## shandite Ni3Sn2S2, (10-10) plane strained biaxially by +1%
GGA-PBEsol results
electronic density of states near the Fermi level (within about 0.2 eV): 0.524 states/eV per atom
energy relative to the unstrained structure: 1.483 meV atom⁻¹
average in-plane normal stress (+ tensile, − compressive): 1.490 GPa

## LiLaMo2O8 in I-4, P = 2 GPa
GGA-PBE results
remark: doubtful
reciprocal of the direction-averaged inverse hole effective mass: 2.190 m0

## AlGa3N2P2 in P3m1, +0.8% biaxial strain in the (0001) plane
LDA results
D(E_F): 0.107 states/eV per atom

## ordered Cd0.5Zn0.5O in R3m, (0001) plane strained biaxially by -0.5%
GGA-PBEsol results
ε_⊥ (normal to the (0001) plane): 0.446 %

## Mg4ZrSnO8 in F-43m
MACE-MPA-0 (machine-learned potential) results
formation energy: -2.72 eV atom⁻¹

## LaCuSTe in P2_1/c, ε_biax = +1.5% in the (010) plane, all other strains zero
r²SCAN results
⟨d_NN⟩: 2.548 Å
minimum first-shell coordination distance d_min of La: 2.899 Å
first-shell La bond distance (max.): 3.723 Å

## NbZrCN in R3m
GGA-PBE results
density ρ: 7.408 g/cm^3
⟨d_NN⟩: 2.251 Å
lattice parameter a: 3.212 Å
unit cell dimension c: 15.81 Å
average Nb-site bond length (6 nearest neighbors): 2.249 Å

## ordered Zr0.5Ti0.5O2 in Cmmm, (001) plane strained biaxially by +1.2%
LDA results
calculated E_g (direct): 2.241 eV
experiment: unstrained Zr0.5Ti0.5O2 (alloy, Pbcn): band gap = 3.65 eV (diffuse reflectance at room temperature)

## SrMn2VO6 in C2/m
PBE+U results
lattice parameter a: 22.02 Å
unit cell dimension b: 3.868 Å
unit cell dimension c: 5.999 Å
β (conventional cell): 104.1 °

## PbSnO3 in Amm2, +1.5% biaxial strain in the (010) plane
GGA-PBEsol results
cell volume per atom: 14.1 Å³/atom
experiment: unstrained PbSnO3 (Fd-3m): volume = 15.39 Å³/atom (diffraction)

## TaWGe2Si2 in Cm
rSCAN results
remark: doubtful: it includes the strain energy of another functional's geometry
formation energy: -0.16 eV atom⁻¹

## GeF2 in Fm-3m
rev-vdW-DF2 results
cell volume per atom: 13.8 Å³/atom
experiment: GeF2 (P212121): volume = 16.73 Å³/atom (diffraction)